{"formula": "InGa2N3(10-10) slab", "sg": "P-3m1", "case": "10.7 Å thick film", "xc": "GGA-PBEsol", "surface energy [J/m²]": 1.66}
{"formula": "GeSnO4", "sg": "Cmmm", "xc": "GGA-PBE", "highest zone-centre vibration of the computed cell [cm⁻¹]": 744.1}
{"formula": "6R-PbI2", "xc": "revPBE+D3(BJ)", "mean electron effective mass [electron masses]": 0.35}
{"formula": "NbTaSc2O8", "sg": "C222", "xc": "MACE-MPA-0 (machine-learned potential)", "transverse speed of sound in a polycrystal [km/s]": 3.122, "elastic Debye temperature [K]": 438.5}
{"formula": "SnZnPAs", "sg": "Pmm2", "case": "Si(As) defect, doped with 25% silicon", "xc": "r²SCAN", "remark": "doubtful", "net spin moment of the cell [μB]": 0.176, "largest spin moment on one atom [μB]": 0.030}
{"formula": "Ru2LaSi2", "sg": "I4/mmm", "case": "Vac(Si)× defect, relative to the pure elements, supercell of 25 atoms", "xc": "rev-vdW-DF2", "remark": "doubtful: it includes the strain energy of another functional's geometry", "formation energy [eV]": 4.34}
{"formula": "TiGeO4", "sg": "P-421m", "case": "(001) surface, 5.9 Å film", "xc": "rigid-ion Morse (force field)", "surface energy [J/m²]": 1.66}
{"formula": "InTe", "sg": "P6_3/mmc", "case": "two-dimensional crystal, 3-layer", "xc": "PBE+D3(BJ)", "calculated smallest direct gap [eV]": 0.810, "experiment": "InTe (P63/mmc): band gap 2.1 eV (film, 1 layer, scanning tunnelling spectroscopy)"}
{"formula": "BPS4(100) slab", "sg": "I-4", "case": "5.3 Å thick film", "xc": "PW91", "remark": "doubtful: it includes the strain energy of another functional's geometry", "surface energy [J/m²]": 0.35}
{"formula": "TiPtSi", "sg": "Pnma", "xc": "GGA-PBE", "formation energy [eV per atom]": -1.01}
{"formula": "WNbGeSi3(010) slab", "sg": "Amm2", "case": "9.2 Å thick film", "xc": "MACE-MPA-0 (machine-learned potential)", "surface energy [J/m²]": 1.63}
{"formula": "Ga6TeSe3S2", "sg": "Cm", "xc": "PBE+D3(BJ)", "mean electron effective mass [electron masses]": 0.14}
{"formula": "Se(110) slab", "sg": "Pbam", "case": "10.9 Å thick film", "xc": "DFT-LDA", "remark": "doubtful: it includes the strain energy of another functional's geometry", "surface energy [J/m²]": 0.24, "experiment": "Se (P3121): mean surface energy 0.291 J/m² (sessile drop)"}
{"formula": "ZrHfSe2Te2", "sg": "P2/m", "case": "two-dimensional crystal, 1 ML", "xc": "r²SCAN", "remark": "doubtful", "density of states within about 0.2 eV of the Fermi level [states/eV per atom]": 0.145}
{"formula": "VNbC(11-20) slab", "sg": "P3m1", "case": "6.1 Å thick film", "xc": "DFT-LDA", "surface energy [J/m²]": 3.72}
{"formula": "karrooite (Ti2MgO5)", "sg": "Cmcm", "case": "(001)-oriented surface, 5.0 Å thick film", "xc": "PBEsol+U", "electron affinity [eV]": 2.45}
{"formula": "alpha-MoSi2(001) slab", "case": "7.8 Å thick film", "xc": "GGA-PBE", "calculated band gap [eV]": 0.00}
{"formula": "Ta3Hf2C5", "sg": "Immm", "case": "Vac(Ta)× defect (site 2 of 2), relative to the pure elements, supercell of 30 atoms", "xc": "GGA-PBEsol", "formation energy [eV]": 5.54}
{"formula": "FeAsS", "sg": "P21/c", "case": "(010) surface, 5.6 Å film", "xc": "GGA-PBE", "remark": "doubtful", "ionization potential [eV]": 4.96}
{"formula": "NbTa3Li2Na2O12", "sg": "R3", "xc": "r2SCAN+D3(BJ)", "remark": "doubtful: the cell and its end members may not have kept one structure", "energy of mixing from NaLiNb2O6 and NaLiTa2O6 in the R3 structure [meV/atom]": 1.436}
{"formula": "Mo2WTaSi8(010) slab", "sg": "Cmm2", "case": "11.8 Å thick film", "xc": "GGA-PBE", "remark": "doubtful: it includes the strain energy of another functional's geometry", "surface energy [J/m²]": 2.23}
{"formula": "Lu2CoRu5B4", "sg": "Cmmm", "xc": "r²SCAN", "density of states within about 0.4 eV of the Fermi level [states/eV per atom]": 0.604, "energy of mixing from LuCo3B2 and LuRu3B2 in the P6/mmm structure [meV/atom]": 11.25}
{"formula": "HfBe5", "sg": "P6/mmm", "xc": "PET-OMAD-S (machine-learned potential)", "shear modulus (Hill average) [GPa]": 103.7, "Young's modulus (Hill average) [GPa]": 240.5, "elastic constant C11 [GPa]": 226.2, "elastic constant C12 [GPa]": 85.16, "elastic constant C13 [GPa]": 45.35, "elastic constant C33 [GPa]": 256.7}
{"formula": "α-Gd(0001) slab", "case": "8.7 Å thick film", "xc": "WC", "remark": "doubtful: it includes the strain energy of another functional's geometry", "surface energy [J/m²]": 0.97}